Simulation summary

* Sc4Co7Ge6 (Im-3m), neutral germanium vacancy defect, supercell size: 34 atoms, reference: pure elements: PET-OMat-S (machine-learned potential) formation energy 2.85 eV
* 3R-WS2 (R3m), 2D sheet, 1 monolayer: LDA electron affinity 4.03 eV
* (010)-oriented AgGaSeTe surface (Cc), 12.9 Å thick: GGA-PBEsol mean distance to the nearest neighbour 2.522 Å, distance between the film's outermost nuclei 11.96 Å, shortest distance between two atoms 2.412 Å
* (11-20)-oriented Ga2AlN3 surface (P3m1), 6.3 Å thick: LDA (remark: doubtful: it includes the strain energy of another functional's geometry) surface energy 2.22 J/m2
* BaSrZrTiO6 (F-43m): PBE+U (remark: doubtful) hole mass (harmonic mean over directions) 1.218 m_e
* (11-20)-oriented delafossite PdCoO2 surface, 5.6 Å thick: GGA-PBEsol mean distance to the nearest neighbour 1.871 Å, distance between the film's outermost nuclei 4.230 Å, shortest distance between two atoms 1.804 Å
* (10-10)-oriented PdNiSi surface (P-62m), 5.3 Å thick: GGA-PBE work function 4.66 eV
* (110)-oriented IrCoCdSi surface (P4mm), 4.0 Å thick: GGA-PBEsol surface energy 1.85 J/m2
* ordered ZnS0.5Se0.5 (R3m): GGA-PBEsol volume 20.8 Å³/atom
* ordered In0.5Sc0.5N (Cm), neutral scandium vacancy defect (site 2 of 3), supercell size: 36 atoms, reference: pure elements: GGA-PBEsol formation energy 10.36 eV
* Ru2Al3 (I4/mmm), cadmium dopant on an aluminum site (next to 9 Al and 5 Ru), 1 out of 27: PET-MAD-S 1.6 (machine-learned potential) substitution energy 2.54 eV
* (10-10)-oriented Cr3NiSb4 surface (P-3m1), 10.3 Å thick: GGA-PBEsol surface energy 1.09 J/m2
* Nb2W3Mo2 (R3m), neutral tungsten vacancy defect (next to 4 Mo, 4 Nb and 6 W), supercell size: 28 atoms, reference: pure elements: GGA-PBE (remark: doubtful: it includes the strain energy of another functional's geometry) formation energy 3.18 eV
* (11-20)-oriented ordered Sn0.25Si0.75C surface (P3m1), 6.4 Å thick: MACE-MPA-0 (machine-learned potential) surface energy 1.77 J/m2
* (010)-oriented InGaAlAs3 surface (Imm2), 8.2 Å thick: r²SCAN ionization potential 5.26 eV
* Ti2Si3C5 (P3m1), neutral Li interstitial, 30-atom cell, from the pure elements: MACE-MPA-0 (machine-learned potential) (remark: doubtful: the cells may differ in a second way, such as a distortion that only some of them made, so their differences needn't come from the stated change) formation energy -0.37 eV
* (11-20)-oriented SnCdSeTe surface (R3m), 8.5 Å thick: r²SCAN (remark: doubtful: it includes the strain energy of another functional's geometry) surface energy 0.21 J/m2
* MoO3 (P4/nmm): LDA volume 13.6 Å³/atom [measured: MoO3 (Pnma): volume = 12.68 Å³/atom (293 K, diffraction)]
* Sb3Ga3Se6Te2S, sheet: GLLB-SC hole mass (harmonic mean over directions) 0.387 m_e
* ordered Ga0.5Al0.5N (P3m1): HSE06@PBE calculated band gap 3.97 eV
* NiSb2 (Pnnm), (010) surface, 6.4 Å film: GGA-PBE work function 4.36 eV
* Cd2ZnS2Se (P3m1): GGA-PBEsol lattice constant a 4.053 Å, lattice constant c 20.21 Å
* ordered Sn0.5Si0.5O2 (Cmmm), fluorine dopant on an oxygen site (next to 1 Si), 1-in-16 doping, with +0.8% equibiaxial strain parallel to (001), a {001} plane of the underlying tetragonal lattice: r²SCAN calculated widest gap near the Fermi level 2.130 eV, calculated gap between filled and empty levels 0.000 eV
* SnSi2Ge3 (P3m1), neutral tin vacancy defect, supercell size: 24 atoms, reference: pure elements: GGA-PBEsol formation energy 1.79 eV